{"compound": "HgPb5S6", "space_group": "P-6m2, No. 187", "method": "r2SCAN+SOC", "volume [Å³/atom]": 31.1}
{"compound": "CuTlO", "space_group": "Cmcm, No. 63", "method": "GGA-PBE", "remark": "doubtful: it relaxed to a cell whose proportions differ from the given one's by over 8%", "hole mass (harmonic mean over directions) [m_e]": 1.151}
{"compound": "InBiSb2Te6", "space_group": "R3m, No. 160", "method": "rev-vdW-DF2", "density of states within about 0.2 eV of the Fermi level [states/eV per atom]": 0.072}
{"compound": "FeNi", "space_group": "P4mm, No. 99", "method": "DFT-LDA", "formation energy [eV/atom]": -0.03}
{"compound": "antiperovskite lithium oxide chloride", "method": "PBE+D3", "volume [Å³/atom]": 11.3}
{"compound": "ZnCdIn4Se8", "space_group": "C2", "system": "+1% uniaxial strain along [001]", "method": "r²SCAN", "longest distance from Se to its first shell of neighbours [Å]": 2.655, "mean transverse strain [%]": -0.256}
{"compound": "NiCoCu2", "space_group": "P2/m, No. 10", "method": "GGA-PBE", "density of states within about 0.2 eV of the Fermi level [states/eV per atom]": 1.044, "mean Fermi velocity [10⁵ m/s]": 2.575, "spin polarisation near the Fermi level [%]": -65.49, "largest spin moment on one atom [μB]": 1.769}
{"compound": "Sn2Au3Ag3", "space_group": "Pm, No. 6", "system": "fixed Ag3Cu3Sn2 cell", "method": "DFT-LDA", "density of states within about 0.2 eV of the Fermi level [states/eV per atom]": 0.236}
{"compound": "Al6Cu2AgCo", "space_group": "P3m1, No. 156", "system": "+1.6% strain applied along the [0001] axis", "method": "GGA-PBEsol", "remark": "doubtful", "energy relative to the unstrained cell [meV/atom]": 2.834}
{"compound": "Co4Mn2GeSb", "space_group": "R-3m, No. 166", "system": "(0001) in-plane biaxial strain of -3%, no out-of-plane cell relaxation", "method": "GGA-PBEsol", "density of states within about 0.2 eV of the Fermi level [states/eV per atom]": 0.657, "spin polarisation near the Fermi level [%]": -26.37, "largest spin moment on one atom [μB]": 2.958}
{"compound": "GaAlSe3", "space_group": "R32, No. 155", "method": "GGA-PBEsol", "remark": "doubtful: the gap is so narrow that the bands may be crossed or inverted", "computed smallest direct gap [eV]": 0.222}
{"compound": "ordered AlSb0.5As0.5", "space_group": "P-4m2, No. 115", "method": "DFT-LDA", "hole mass (harmonic mean over directions) [m_e]": 0.196, "shear modulus (Hill average) [GPa]": 34.96, "Young's modulus (Hill average) [GPa]": 88.95, "elastic constant C11 [GPa]": 118.8, "elastic constant C12 [GPa]": 27.59}
{"compound": "Zn4Cd3CuO8", "space_group": "Cm, No. 8", "method": "HSE", "magnetic moment [μB/atom]": 0.06}
{"compound": "ordered SrHf0.5Ti0.5O3", "space_group": "Amm2, No. 38", "system": "-3% strain applied along the [010] axis", "method": "GGA-PBE", "longest distance from O to its first shell of neighbours [Å]": 2.095, "mean transverse strain [%]": 0.778}
{"compound": "LiTaO3 (lithium metatantalate)", "space_group": "Pnma, No. 62", "method": "r2SCAN+rVV10", "remark": "doubtful: it includes the strain energy of another functional's geometry", "formation energy [eV/atom]": -2.91, "experimental value": "LiTaO3 (rhombohedral, R3c): formation enthalpy -1416 kJ/mol (powder, 298 K, oxide melt solution calorimetry with thermochemical cycle)"}
{"compound": "In", "space_group": "R-3m", "method": "AM05", "computed band gap [eV]": 0.00, "experimental value": "In (I4/mmm): band gap 0 eV (a metal, no gap)"}